First-principles data

Within HSE, the (101) tetragonal IrRu2Si3 surface (P4/mmm, No. 123) (5.6 Å film) is found to have an electron work function of 4.4 eV. the (11-20) rhombohedral BiTlNaRb surface (R3m, No. 160) (5.3 Å film) was studied in MACE-MPA-0 (machine-learned potential), where its E_surf equals 0.2 J m-2. Ti2Cu3Si (P63/mmc) was studied in LDA, where its average DOS within approximately ±0.4 eV of the Fermi level equals 1.171 states/eV per atom and its largest single-site spin moment (m_max) equals 0.000 μB. tetragonal RuMo2Ti2 (I4/mmm, No. 139) was studied in r²SCAN, where its unit cell dimension a equals 3.109 Å, its unit cell dimension c equals 15.69 Å, its ρ equals 8.511 g/cc, its average nearest-neighbour interatomic distance equals 2.660 Å and its minimum atomic pair distance r_min equals 2.647 Å. Within r²SCAN, tetragonal MgIn2Se4 (magnesium indium selenide) (I-42m, No. 121) is found to have a calculated Eg of 1.6 eV. Within DD-PBE0, Mg2Si (Fm-3m) is found to have a calculated max. energy gap near EF of 0.492 eV and a calculated energy gap between occupied and unoccupied states of 0.492 eV. As measured, it has a band gap of 0.77 eV (cubic). Within GGA-PBEsol, the (100) orthorhombic TiHfC2 surface (Pmmn, No. 59) (9.5 Å film) is found to have an average DOS within approximately ±0.2 eV of the Fermi level of 0.383 states/eV per atom. A slab model of the (001) surface of Ir2ZrSi (about 10 Å thick (on the ordered crystal's own axes)) was studied in MS-PBEl, where its calculated Eg equals 0.0 eV. Within vdW-DF-cx, D019 Ir3W is found to have an average DOS within approximately ±0.4 eV of the Fermi level of 0.575 states/eV per atom. Within HSE, the (11-20) hexagonal ScLuY2O6 surface (P-6m2, No. 187) (7.2 Å film) is found to have an ionization potential (IP) of 5.6 eV. A 2D form of monoclinic Pt3SeS5 (Cm, No. 8) (1 layer) was studied in rVV10, where its energy of cleavage equals 0.5 J m-2. the (010) orthorhombic Ni5PdFe6 surface (Cmmm, No. 65) (5.3 Å film) was studied in EAM (force field), where its E_surf equals 1.7 J m-2. The (100) surface of orthorhombic InTaO4 (indium orthotantalate) (Cmmm, No. 65) (13.5 Å film) was studied in r²SCAN, where its electron affinity (EA) equals 6.1 eV. the (010) orthorhombic Al4CuAg2 surface (Imm2, No. 44) (5.8 Å film) was studied in GGA-PBEsol (remark: doubtful: the cell's symmetry or starting geometry may have kept it from a lower structure), where its electron work function equals 4.4 eV. Within HSEsol, I substituting for Cl in MgO8Cl2 (P21/c) (1 in 8) is found to have a calculated max. energy gap near EF of 5.072 eV and a calculated energy gap between occupied and unoccupied states of 5.072 eV. Within PET-OMat-S (machine-learned potential), rhombohedral Sn2Pb3STe4 (R3m, No. 160) is found to have an average volume per atom of 33 Å3/atom. Within LDA, a (0001) film of Pt2Cu (about 13 Å thick, with Pd for the outermost Pt) is found to have an electron work function of 5.6 eV. monoclinic Ga5InTeSe5 (Cm, No. 8) was studied in HSE12s, where its calculated Eg equals 1.6 eV. The point defect Fe_Sn in hexagonal SnCu3 (P6_3/mmc, No. 194) (1 in 6) was studied in r²SCAN+rVV10, where its average DOS within approximately ±0.4 eV of the Fermi level equals 0.309 states/eV per atom, its near-EF spin polarization equals -14.18 %, its total spin moment per cell equals 3.239 μB and its largest single-site spin moment (m_max) equals 3.213 μB. Within WC, the (10-10) surface of Ca2YGa6 (P6/mmm) (6.3 Å film) (remark: doubtful: it includes the strain energy of another functional's geometry) is found to have an E_surf of 1.0 J m-2. The (110) surface of La2AuGe (P4/mmm) (5.1 Å film) was studied in HSE, where its electron work function equals 3.0 eV. the (101) tetragonal In2Ti4Hf2C surface (I4/mmm, No. 139) (19.6 Å film) was studied in LDA, where its calculated Eg equals 0.0 eV. Within GGA-PBEsol, hexagonal SnSiCo6Ge4 (P6/mmm, No. 191) (remark: doubtful: the cell and its end members may not have kept one structure) is found to have an excess enthalpy over a mechanical mixture of P6/mmm SnCo3Ge2 and P6/mmm SiCo3Ge2 of 21.02 meV atom⁻¹. orthorhombic Sn4Co (Ccce, No. 68) was studied in GGA-PBEsol, where its ΔHf equals -0.1 eV/atom. Mg substituting for Ga in ScZnGaO4 (Imma) (1 in 4) was studied in r²SCAN+rVV10, where its ΔE_sub equals 0.5 eV. Within GGA-PBEsol, the neutral point defect V_F (site 1 of 3) in monoclinic TiBaF5 (C2/c, No. 15) (42-atom cell) is found to have a calculated max. energy gap near EF of 4.611 eV and a calculated energy gap between occupied and unoccupied states of 0.133 eV. the (010) orthorhombic TiInF5 surface (Imm2, No. 44) (4.5 Å film) was studied in HSE (remark: doubtful: it includes the strain energy of another functional's geometry), where its E_surf equals 0.1 J m-2. Within GGA-PBEsol, the (110) half-Heusler BiNiHo surface (4.5 Å film) is found to have an average nearest-neighbour interatomic distance of 2.547 Å and a geometric slab thickness excluding atomic radii of 2.414 Å. Li substituting for In in YInO3 (P63cm) (1 in 6) was studied in r²SCAN, where its total spin moment per cell equals 2 μB and its largest single-site spin moment (m_max) equals 0.639 μB. NiGaF6 (R-3) was studied in r²SCAN (remark: doubtful), where its total magnetic moment per atom equals 0.4 μ_B/atom. Within HSE, the (110) monoclinic Mo4W4Nb3 surface (C2/m, No. 12) (8.9 Å film) is found to have an electron work function of 4.4 eV. Within PET-OMAD-S (machine-learned potential), C49 zirconium disilicide is found to have an average volume per atom of 16 Å3/atom. Measurements on it find a volume of 16.79 Å³/atom (diffraction).